Calculated properties

r2SCAN+D3(BJ) predicts that GeS2 (Ibam) has a volume of 25.8 Å³ per atom. When GeS2 (I-42d) is measured, the volume is 22.88 Å³/atom (diffraction). DFT-PBE predicts that WC (Fm-3m) (-0.5% biaxial strain in the (110) plane) (remark: without LO-TO splitting) has a highest zone-center phonon of 428 cm⁻¹.